Computed values

Task: estimate the PBE+D3(BJ) result for the point defect In<sub>Mo</sub> in hexagonal ordered W<sub>0.5</sub>Mo<sub>0.5</sub>S<sub>2</sub> (P-6m2, No. 187) (1-in-4 doping, with +3% equibiaxial strain parallel to (0001)).
Answer: lattice constant a 3.245 Å, lattice constant c 11.94 Å, mean distance from the doped site to its 6 nearest neighbours 2.549 Å and change in volume per atom -0.452 %

Task: estimate the r2SCAN+rVV10 result for tetragonal TiZr<sub>2</sub>HfN<sub>4</sub> (P4/mmm, No. 123).
Answer: density of states within about 0.4 eV of the Fermi level 0.371 states/eV per atom

Q: What does SevenNet-l3i5 (machine-learned potential) give for orthorhombic IrCaS<sub>2</sub>O (Cmcm, No. 63)?
A: The energy of formation is -1.00 eV/atom.

Task: estimate the LDA result for the (10-10) surface of CuSe (P63/mmc) (6.7 Å film).
Answer: density of states within about 0.2 eV of the Fermi level 0.641 states/eV per atom

Q: What does LDA give for a sheet of LaOBiS2 (P4/nmm) (2 layers) (remark: doubtful: it includes the strain energy of another functional's geometry)?
A: The cleavage energy is 0.47 J/m2.

Task: estimate the r2SCAN result for the neutral point defect Sb<sub>Ga</sub> in rhombohedral GaBSb<sub>2</sub> (R3m, No. 160) (28-atom host supercell, chemical potentials taken from the elemental phases).
Answer: defect formation energy 2.38 eV

Q: What does rev-vdW-DF2 give for the neutral point defect V<sub>Se</sub> in hexagonal MoTaS<sub>2</sub>Se<sub>2</sub> (P-6m2, No. 187) (24-atom supercell)?
A: The density of states within about 0.4 eV of the Fermi level is 0.474 states/eV per atom.

Q: What does PBEsol give for orthorhombic IrTiSi (Pnma, No. 62)?
A: The lattice constant a is 6.209 Å, the lattice constant b is 3.845 Å and the lattice constant c is 7.185 Å.

Task: estimate the r2SCAN+D3(BJ) result for a 2D sheet of orpiment (arsenic(III) sulfide) (P2<sub>1</sub>/c, No. 14) (2 ML).
Answer: electron affinity 3.74 eV

Task: estimate the r2SCAN+rVV10 result for the rock-salt yttrium antimonide(0 0 1) surface (18.4 Å thin film).
Answer: work function 4.26 eV

Task: estimate the PBE result for trigonal NbTi<sub>2</sub>Ba<sub>3</sub>O<sub>9</sub> (P-3m1, No. 164).
Answer: density 6.121 g/cm³, mean distance to the nearest neighbour 2.190 Å, lattice constant a 5.752 Å, lattice constant c 7.049 Å, mean distance from Ti to its 6 nearest neighbours 2.035 Å and mean distance from Nb to its 6 nearest neighbours 2.033 Å

Task: estimate the r2SCAN result for the neutral point defect Li<sub>i</sub> in zinc-blende scandium nitride (32-atom supercell).
Answer: largest shift of a host atom 0.112 Å

Q: What does HSE06@PBE give for a (010)-cut slab of ZrO<sub>2</sub> (zirconium dioxide) (about 8 Å thick, with hafnium in place of the outermost zirconium)?
A: The calculated band gap is 3.49 eV.

Q: What does PBE give for the (10-10) surface of ScInGa2O6 (P-3m1) (5.7 Å film)?
A: The ionization energy is 6.70 eV.

Q: What does PBEsol give for hexagonal Y<sub>2</sub>Be<sub>3</sub>As<sub>4</sub> (P-6m2, No. 187)?
A: The shear modulus (Hill average) is 32.32 GPa, the Young's modulus (Hill average) is 83.70 GPa, the elastic constant C11 is 137.0 GPa, the elastic constant C12 is 63.46 GPa, the elastic constant C13 is 29.71 GPa and the elastic constant C33 is 106.1 GPa.

Task: estimate the WC result for the (010) surface of HfWO4 (Cmmm) (13.9 Å film) (remark: doubtful: it includes the strain energy of another functional's geometry).
Answer: surface energy 0.97 J/m2

Task: estimate the MACE-MPA-0 (machine-learned potential) result for NiCu6 (C2/m) (remark: without LO-TO splitting).
Answer: top optical phonon 238 cm-1

Task: estimate the PET-OMAD-S (machine-learned potential) result for orthorhombic Ir (iridium) (Cmcm, No. 63).
Answer: volume 14.0 Å³/atom
Experiment gives Ir (Fm-3m) a volume of 14.15 Å³/atom (diffraction).

Task: estimate the r2SCAN result for hexagonal Mo<sub>3</sub>TaN<sub>4</sub> (P-6m2, No. 187).
Answer: density of states within about 0.4 eV of the Fermi level 0.323 states/eV per atom

Q: What does PBEsol give for a neutral Sr vacancy (7-fold site) in Sr3GaP3 (Cmce) (28-atom cell) (remark: doubtful)?
A: The net spin moment of the cell is 0.377 μB and the largest spin moment on one atom is 0.029 μB.

Task: estimate the optB86b-vdW result for tetragonal BaCaW2O8 (I-4) (remark: doubtful).
Answer: mean electron mass 2.11 m_e

Q: What does AM05 give for orthorhombic ReMoS<sub>2</sub>Te<sub>2</sub> (Imm2, No. 44)?
A: The density of states within about 0.4 eV of the Fermi level is 0.434 states/eV per atom.

Q: What does rev-vdW-DF2 give for a 2D sheet of α-germanium selenide (Pnma, No. 62) (4 ML) (remark: doubtful)?
A: The cleavage energy is 0.45 J/m2.

Task: estimate the LDA result for the point defect Ge<sub>Sc</sub> in rhombohedral Al<sub>2</sub>ScYO<sub>6</sub> (R3, No. 146) (1 out of 4).
Answer: calculated widest gap near the Fermi level 2.698 eV and calculated gap between filled and empty levels 0.242 eV

Task: estimate the LDA result for In substituting for Si in Mg2GeSiO6 (R3) (1 in 4) (remark: doubtful: it includes the strain energy of another functional's geometry).
Answer: substitution energy 6.77 eV

Task: estimate the SevenNet-0 (machine-learned potential) result for Cu substituting for Ga in B2 CoGa (Pm-3m) (1 in 16).
Answer: substitution energy 0.90 eV

Task: estimate the r2SCAN result for the neutral point defect Si<sub>Ge</sub> (next to 1 Ge and 3 Si) in monoclinic ordered Si<sub>0.5</sub>Ge<sub>0.5</sub> (P2<sub>1</sub>/m, No. 11) (64-atom supercell under +2% (001) biaxial strain ({110} of the parent cubic lattice)).
Answer: calculated widest gap near the Fermi level 0.613 eV and calculated gap between filled and empty levels 0.613 eV
Experimentally, Si0.5Ge0.5 (alloy, amorphous) has an optical gap of 1.43 eV (film, hydrogenated a-Si,Ge:H, about 50 at.% Ge, magnetron sputtered, Tauc plot).

Q: What does PBE+D3(BJ) give for the (001) surface of In (Cmce) (7.6 Å film)?
A: The work function is 3.90 eV.
When In (tetragonal, I4/mmm) is measured, the work function is 4.12 eV.

Q: What does PBE give for the (0001) surface of MoPb2 (P6222) (15.1 Å film) (remark: doubtful: it includes the strain energy of another functional's geometry)?
A: The surface energy is 0.50 J/m2.

Q: What does EAM (force field) give for the alpha-zirconium(11-20) surface (P6<sub>3</sub>/mmc, No. 194) (4.8 Å thin film)?
A: The surface energy is 1.67 J/m2.
In the lab, Zr (α (hcp), P63/mmc) shows a mean surface energy of 1.9 J/m².

Q: What does PBE+D3(BJ) give for trigonal MoW<sub>2</sub>NbSe<sub>8</sub> (P3m1, No. 156)?
A: The density of states within about 0.4 eV of the Fermi level is 0.219 states/eV per atom.

Task: estimate the PBEsol result for Ni4As3Se5 (R3).
Answer: lattice constant a 8.192 Å and lattice constant c 10.06 Å